Calculated properties

(221)-oriented cuprite Cu2O surface by r2SCAN+U+rVV10 => surface energy γ 1.00 J m-2
tetragonal AgCuBeSiTe4 [I-4, tetragonal], point defect H_i by the study of a defect (r2SCAN, against HSE06's band edges) => E_form (mid-gap Fermi level, growth conditions favoring the defect) 1.52 eV
monoclinic YNbO4 [P2/c, monoclinic] by r²SCAN => modulus of rigidity (G) 70 GPa, Young's modulus 183 GPa
orthorhombic Ti2Ni3Sb3 [Imm2, orthorhombic] by r²SCAN => magnetic moment per atom 0.00 μ_B/atom
monoclinic (SF6)(F2) [C2/c, monoclinic], (10-4)-oriented surface by r2SCAN+rVV10 => surface energy γ 0.10 J m-2
monoclinic MnAsO4 [P21/c, monoclinic] by r²SCAN => volume 12.0 Å³/atom; vs expt.: volume = 11.89 Å³/atom (293 K, diffraction)
cubic ScZr7C8 [Fm-3m, cubic] by r²SCAN => modulus of rigidity (G) 158 GPa, Young's modulus 383 GPa
ScBr2 [P63/mmc] by r2SCAN+D4 (remark: the magnetic order is undecided) => magnetic moment per atom 0.00 μ_B/atom
orthorhombic Zr2AlN [Cmcm, orthorhombic] by r²SCAN => incompressibility 156 GPa
tetragonal Cr2GeO6 [P42/mnm, tetragonal], double counting: following, kelvin: 600 by r2SCAN+DMFT at 600 K, paramagnetic => PM-state E_gap (DMFT) 0.0 eV, largest screened local moment along one axis from paramagnetic DMFT 1.96 Bohr magnetons, maximum instantaneous local moment along a single axis (DMFT) 2.32 Bohr magnetons
hexagonal Hf7B10N2 [P-6m2, hexagonal] by GGA-PBEsol => calculated band gap 0.00 eV
HfNb4C3NH [Cm] by r²SCAN => modulus of rigidity (G) 168 GPa, Young's modulus 415 GPa
orthorhombic Ge3I4Br2 [Fdd2, orthorhombic] by r2SCAN+rVV10 => crystallographic density Dx 4.72 g/cm³, formation energy ΔEcp relative to the most competing phases 28 meV/atom, E_coh 2.69 eV atom⁻¹
monoclinic ordered CaHf0.5Ti0.5O3 [P21/c, monoclinic] by r²SCAN => E_f -3.56 eV atom⁻¹
pre-perovskite PbTiO3 by r2SCAN+U => E_f -2.54 eV atom⁻¹; vs expt.: PbTiO3 (distorted CaTiO3 type, P4mm): formation enthalpy = -286.5 kcal/mol, or -2.485 eV/atom (298 K)
monoclinic YHf15Ge16 [Cm, monoclinic] by r²SCAN => E_f -0.70 eV atom⁻¹